First-principles data

Task: estimate the r²SCANh result for ZrSeS [P3m1] (on the r2SCAN+rVV10 structure).
Answer: computed band gap 1.42 eV
As measured, ZrSeS (alloy, P-3m1) has a band gap of 1.32 eV (optical absorption).

Q: What does mTASK give for tetragonal YPO₄ (with r2SCAN cell and atomic positions)?
A: The computed band gap is 8.32 eV.
In the lab, it shows an optical gap of 8.55 eV (powder, 7 K, exciton peak in VUV luminescence excitation spectrum).

Q: What does r²SCAN0 give for dioptase (CuSiO₃·H₂O)?
A: The computed band gap is 5.44 eV.
When CuSiO3·H2O (R-3) is measured, the band gap is 3.8 eV (rhombohedral dioptase, hexahydrate, powder, 300 K, UV-VIS reflectance).

Q: What does B3LYP give for Mo₂S₃ [P2₁/m, monoclinic]?
A: The computed band gap is 0.00 eV.

Q: What does r²SCAN0 give for ZnB₁₂O₁₄(OH)₁₀ [P2₁/c, monoclinic] (structure relaxed with r2SCAN+rVV10)?
A: The computed band gap is 9.02 eV.

Task: estimate the revPBE result for delafossite CuAlO₂ [R-3m, rhombohedral].
Answer: computed band gap 1.72 eV

Task: estimate the B3LYP result for ZnCr₂Se₄ [Fd-3m, cubic].
Answer: computed band gap 1.56 eV
Experiment gives ZnCr2Se4 (Fd-3m) an optical gap of 1.28 eV (spinel, optical measurement).

Q: What does PBE give for rhombohedral Cs₄PbBr₆?
A: The computed band gap is 3.90 eV.
Experimentally, it has an optical gap of 3.6 eV (powder, 295 K, diffuse reflectance).

Task: estimate the B3LYP result for beta-MgMoO₄.
Answer: computed band gap 5.60 eV
Experiment gives it an optical gap of 4.97 eV (the energy at which the edge's Urbach tails converge, from 100 to 500 K, by optical absorption, on a single crystal).

Q: What does QSGW give for K2Te [Fm-3m] (on the r2SCAN+rVV10 structure)?
A: The computed band gap is 4.85 eV.

Q: What does DD-RSH-CAM give for TlBiTe2 [R-3m] (on the r2SCAN+rVV10 structure) (remark: without spin–orbit coupling, which may invert its bands)?
A: The computed band gap is 0.49 eV.

Q: What does DD-r²SCANH give for tetragonal CsAuBr₃ perovskite (structure relaxed with r2SCAN+rVV10) (remark: without spin–orbit coupling, which may invert its bands)?
A: The computed band gap is 0.68 eV.
In the lab, CsAuBr3 (I4/mmm) shows an optical gap of 1.6 eV (distorted perovskite, optical reflectivity).

Q: What does PBE+D3 give for CsSmCdSe3 [Cmcm] (remark: 4f levels left out)?
A: The computed band gap is 2.07 eV.
Experiment gives it a band gap of 2.45 eV (single crystal, (001) face).

Task: estimate the r²SCAN0 result for Zn₂In₂S₅ [R3m, rhombohedral] (structure relaxed with r2SCAN+rVV10).
Answer: computed band gap 1.68 eV
In the lab, it shows a band gap of 2.5 eV (IIIa, 300 K, direct, E perpendicular to c, reflection).

Task: estimate the PBE result for trigonal Se.
Answer: computed band gap 1.04 eV
Experiment gives it a band gap of 1.74 eV (hexagonal, 300 K).

Task: estimate the r2SCAN result for TiOCl [Pmmn].
Answer: computed band gap 0.35 eV
In the lab, it shows a band gap of 2.0 eV (orthorhombic FeOCl type, optical spectroscopy).

Q: What does HSE06 with spin-orbit coupling give for LuN [Fm-3m, cubic] (with r2SCAN cell and atomic positions)?
A: The computed band gap is 0.79 eV.
As measured, it has a band gap of 1.6 eV (rock-salt).

Task: estimate the r²SCAN+U result for kieserite-type FeSO₄·H₂O.
Answer: computed band gap 3.67 eV

Task: estimate the r²SCAN+rVV10 result for Bi₂CdS₄ [C2/m, monoclinic].
Answer: computed band gap 1.62 eV

Task: estimate the HSE06 with spin-orbit coupling result for rock-salt CaTe [Fm-3m] (on the r2SCAN+rVV10 structure).
Answer: computed band gap 1.98 eV
In experiments on it, the optical gap is 4.1 eV.

Task: estimate the DD-RSH-CAM with spin-orbit coupling result for hashemite (BaCrO₄) (with r2SCAN cell and atomic positions).
Answer: computed band gap 6.32 eV
As measured, BaCrO4 (Pnma) has a band gap of 2.63 eV.

Q: What does r²SCAN+rVV10 give for Ru2Ge3 [P-4c2]?
A: The computed band gap is 0.45 eV.
As measured, it has a band gap of 0.34 eV (tetragonal (high-temperature), high-temperature phase, from resistivity, resistivity vs temperature).

Task: estimate the r²SCANh result for foordite SnNb₂O₆.
Answer: computed band gap 2.53 eV
When it is measured, the optical gap is 2.3 eV (powder, diffuse reflectance).

Q: What does B3LYP give for CdCl₂ [R-3m, rhombohedral] (structure relaxed with r2SCAN+rVV10) (remark: it relaxed far from the starting structure)?
A: The computed band gap is 5.14 eV.
Experimentally, CdCl2 (R-3m) has a band gap of 6.4 eV (single crystal, near-normal-incidence reflectance).